Computed values

| Compound | Symmetry | Case | expt. | Theory | Remark | Result |
|---|---|---|---|---|---|---|
| SiO2 | P6222 | - | SiO2 (α quartz, P3121): formation enthalpy = -3.15 eV/atom (298.15 K) | PW91 | doubtful: it includes the strain energy of another functional's geometry | formation energy from the elements -2.73 eV atom⁻¹ |
| Pb3Zr2O7 | I4/mmm, No. 139 | - | - | GGA-PBE | - | formation energy from the elements -2.18 eV atom⁻¹ |
| Cd2Bi | P6/mmm, No. 191 | on the lattice of In2Bi | - | GGA-PBE | - | mean Fermi velocity ⟨vF⟩ 8.321 10⁵ m/s |
| C5Si7 | P3m1, No. 156 | at 4.5 GPa | - | GGA-PBEsol | doubtful: the k-mesh, or the interpolation on it, may be too coarse | density of electronic states g(E) within roughly 0.4 eV on either side of the Fermi level 0.209 states/eV per atom |
| Ta2N | P-3m1 | - | - | GGA-PBEsol | - | volume 13.2 Å3/atom |
| Ge4S5Se3 | - | 2D slab, on the lattice of Sn4S5Se3 | - | LDA | doubtful | E_vac − E_VBM 6.48 eV |
| Mn6RuPtN2 | P4/mmm, No. 123 | +2% biaxial strain in the (110) plane | - | GGA-PBE | doubtful | strain component in the direction normal to (110) -1.652 % |
| NiFe | P4mm | -1.5% biaxial strain in the (001) plane, other dimensions held | unstrained Fe0.5Ni0.5 (alloy, Fm-3m): saturation moment per atom = 1.69 μB (experimental value quoted from Swartzendruber et al.) | GGA-PBEsol | - | net magnetization 1.58 μB per atom |
| In | R-3m, No. 166 | - | In (I4/mmm): volume = 25.49 Å³/atom (diffraction) | r²SCAN | - | volume 26.9 Å3/atom |
| orthorhombic NiGe | Pnma | +0.8% biaxial strain in the (010) plane | NiGe (Pnma): a = 5.381, b = 3.428, c = 5.811 Å (diffraction, on the paper's own axes) | GGA-PBE | - | lattice constant a 5.445 Å; b lattice parameter 3.444 Å; unit-cell edge length c 5.896 Å; volumetric mass density 7.889 g/cm^3; average nearest-neighbor distance 2.361 Å; d_min(Ni–first shell) 2.361 Å |
| ZnSiO3 | R32, No. 155 | - | ZnSiO3 (phase not stated): formation enthalpy = -1263 kJ/mol (298 K) | GGA-PBEsol | - | formation energy from the elements -2.18 eV atom⁻¹ |
| Mg6ZnO7 | R-3m | -1.6% uniaxial strain along [0001] | - | GGA-PBE | - | hole effective mass mh* harmonically averaged over directions 2.286 m_0; strain energy 2.510 meV/atom; σ (uniaxial, tension positive) -4.920 GPa |
| CoPt2Cu | I-4m2, No. 119 | - | - | GGA-PBEsol | - | volume 13.2 Å3/atom |
| BaFe2ZrO6 | P4/mmm | - | - | r²SCAN | - | volumetric mass density 6.365 g/cm^3; average nearest-neighbor distance 2.051 Å; lattice constant a 3.868 Å; unit-cell edge length c 7.608 Å; Fe-site bond length averaged over the 6 nearest neighbours 1.938 Å |
| Ba2RuTaO6 | Fm-3m, No. 225 | - | - | GGA-PBEsol | - | lattice constant a 8.050 Å; volumetric mass density 8.311 g/cm^3; average nearest-neighbor distance 2.167 Å; d_min(Ru–first shell) 2.032 Å; distance from ruthenium to the furthest atom in its first coordination sphere 2.032 Å |
| SrPbHf2O6 | P4/mmm, No. 123 | - | - | LAK | doubtful: it includes the strain energy of another functional's geometry | formation energy from the elements -3.33 eV atom⁻¹ |
| B2 RhAl | - | - | - | r²SCAN | - | density of electronic states g(E) within roughly 0.2 eV on either side of the Fermi level 0.241 states/eV per atom; mean Fermi velocity ⟨vF⟩ 6.106 10⁵ m/s |
| Sc3InAl2N6 | Cm, No. 8 | - | - | LDA | - | CBM effective mass 0.47 m_0 |
| marcasite-type RuP2 | - | - | - | AM05 | - | CBM effective mass 0.64 m_0 |
| GeSe | - | 2D slab, +0.75% biaxial strain in its plane | - | PBEsol+SOC | - | conduction band minimum below the vacuum level 3.48 eV |
| WMoRuO9 | P4mm | +2% biaxial strain in the (110) plane | - | PET-OMat-S (machine-learned potential) | - | volume 14.2 Å3/atom |
| NiHI | P63/mmc, No. 194 | - | - | GGA-PBE | - | formation energy from the elements 0.07 eV atom⁻¹ |
| KLiAu2S2 | Amm2, No. 38 | +1.6% biaxial strain in the (001) plane, other dimensions held | - | HSE06@PBE | - | computed bandgap 2.74 eV |
| NiAl4 | C2/m, No. 12 | at 10 GPa | - | rev-vdW-DF2 | - | volume 13.5 Å3/atom |
| GdNi3B | Pm-3m, No. 221 | - | - | MACE-MPA-0 (machine-learned potential) | without LO-TO splitting | highest phonon wavenumber at q = 0 (without LO–TO splitting) 518 cm^-1 |
| V6PN2 | P-31m, No. 162 | +4.5% shear strain between [11-20] and [1-100] | - | GGA-PBEsol | - | density of electronic states g(E) within roughly 0.2 eV on either side of the Fermi level 0.739 states/eV per atom; strain energy 5.317 meV/atom; τ_shear 3.097 GPa |
| wurtzite AlSb | P63mc, No. 186 | - | AlSb (cubic, F-43m): formation enthalpy = -50.2 kJ/mol, or -0.26 eV/atom (298 K) | GGA-PBEsol | - | formation energy from the elements -0.12 eV atom⁻¹ |
| Pb3SnO | Pm-3m, No. 221 | - | - | GGA-PBEsol | - | volume 24.9 Å3/atom |
| Cd5SSe2Te2 | Imm2, No. 44 | - | - | LDA | - | formation energy from the elements -0.37 eV atom⁻¹ |
| TlCl | F-43m, No. 216 | - | TlCl (Pm-3m): volume = 29.68 Å³/atom (diffraction) | PET-OMAD-S (machine-learned potential) | - | volume 42.9 Å3/atom |
| WMoS4 | P-6m2 | at 6 GPa | - | GFN1-xTB (tight binding) | - | volume 16.0 Å3/atom |
| h-ScN | P63/mmc, No. 194 | started as P63/mmc | - | PET-OMat-S+D3(BJ) (machine-learned potential) | - | Voigt–Reuss–Hill shear modulus 74.82 GPa; Hill Young's modulus EH 194.9 GPa; single-crystal elastic constant C11 229.2 GPa; single-crystal elastic constant C12 164.1 GPa; single-crystal elastic constant C13 83.95 GPa; single-crystal elastic constant C33 363.7 GPa |